DFT results

Q: What does GGA-PBEsol give for orthorhombic MgY2Se4 (Aem2, #39)?
A: The relative energy vs. I-4 ordering is 9.397 meV per atom.

Task: estimate the WC result for L12 Fe3Pt (Pm-3m) (spins 120° order).
Answer: magnetic moment 0.0 μ_B/atom
When Fe3Pt (Cu3Au (L1_2) type, ordered, Pm-3m) is measured, the saturation moment per atom is 2.2 μB (extrapolated to 0 K, magnetization).

Q: What does r2SCAN+D3(BJ) give for monoclinic HfSn2PtSe8 (P2/m, #10)?
A: The conduction-band effective mass is 0.46 m_0.

Task: estimate the HSE12 result for tetragonal NdCuSn3 (I4mm, #107) (remark: not the ground state).
Answer: magnetic moment 0.6 μ_B/atom

Q: What does r²SCAN give for Si4Ge3Sn (Pmm2) (+4.5% biaxial strain in the (010) plane)?
A: The cell volume per atom is 24 Å3/atom.

Q: What does GGA-PBEsol give for tetragonal Ni4Cu5 (I4/mmm, #139)?
A: The frequency of the lowest Γ-point optical mode (negative values denote imaginary frequencies) is 164.9 cm^-1.

Q: What does DD-PBE0 give for BaCa2GaO4F (I4/mcm) (on the lattice of BaSr2GaO4F)?
A: The computed E_gap is 6.0 eV.

Task: estimate the v2-sregTM result for Ni5GaP (P4/mmm) (+1% biaxial strain in the (100) plane).
Answer: computed E_gap 0.0 eV

Task: estimate the optB88-vdW result for rhombohedral Ta5C3P2 (R-3m, #166).
Answer: DOS near EF (about ±0.2 eV) 0.281 states/eV per atom

Task: estimate the HSE result for hexagonal MgCdCu3Sn (P6_3mc, #186).
Answer: computed E_gap 0.0 eV

Task: estimate the PET-OMat-S (machine-learned potential) result for monoclinic Ni2CoAuSe8 (C2/m, #12).
Answer: GH 20.01 GPa, isotropic Young's modulus in the Voigt–Reuss–Hill (VRH) scheme 51.91 GPa, VRH Poisson's ratio 0.297, polycrystalline longitudinal sound velocity 3.105 km/s, polycrystalline transverse sound velocity 1.667 km/s and Debye temperature from elastic constants 206.5 K

Task: estimate the GGA-PBEsol result for tetragonal Au2CuIn (P4/mmm, #123).
Answer: frequency of the lowest Γ-point optical mode (negative values denote imaginary frequencies) 59.22 cm^-1

Q: What does GGA-PBEsol give for tetragonal FeGa3 (iron trigallide) (P4_2/mnm, #136) (+1.5% [100] uniaxial strain)?
A: The cell volume per atom is 16 Å3/atom.
Experiment gives unstrained FeGa3 (P42/mnm) a volume of 16.07 Å³/atom (diffraction).

Task: estimate the optB86b-vdW result for trigonal Fe6BN2 (P-31m, #162) (at 15 GPa).
Answer: DOS near EF (about ±0.2 eV) 1.143 states/eV per atom, DOS spin polarization near EF -46.75 % and maximum local spin moment 1.375 μ_B

Q: What does GGA-PBEsol give for rhombohedral CaLaBiZrO6 (R3, #146)?
A: The cell volume per atom is 15 Å3/atom.

Task: estimate the BLYP result for FeNi2Se4 (C2/m) (spins parallel).
Answer: DOS near EF (about ±0.4 eV) 0.780 states/eV per atom, DOS spin polarization near EF -19.16 % and maximum local spin moment 0.947 μ_B

Q: What does WC give for monoclinic Sr2SnS3 (C2/c, #15)?
A: The conduction-band effective mass is 0.22 m_0.

Q: What does r²SCAN give for Cs2Cu2SnTe4 (C222)?
A: The cell volume per atom is 35 Å3/atom.

Q: What does HSE06+D3 give for monoclinic C2HgN2Se2 (C2/m, #12) (at 1 GPa)?
A: The cell volume per atom is 21 Å3/atom.

Task: estimate the GGA-PBEsol result for cubic NbV4Co (F-43m, #216).
Answer: bulk modulus K 181 GPa

Q: What does PBEsol+SOC give for cubic TaNiCo4 (F-43m, #216)?
A: The computed E_gap is 0.0 eV.

Task: estimate the r2SCAN+SOC result for monoclinic CsRbF4 (C2/m, #12) (remark: doubtful: it includes the strain energy of another functional's geometry).
Answer: relative energy vs. Cmmm ordering -32.23 meV per atom

Q: What does HSE give for alpha-MoO3 (Pnma) (+0.8% biaxial strain in the (100) plane)?
A: The computed E_gap is 3.3 eV.
When unstrained MoO3 (Pnma) is measured, the band gap is 2.9 eV.

Task: estimate the DFT-LDA result for hexagonal Hf3Zr3CoBi2 (P-62m, #189) (+1% (0001) biaxial strain).
Answer: DOS near EF (about ±0.2 eV) 0.751 states/eV per atom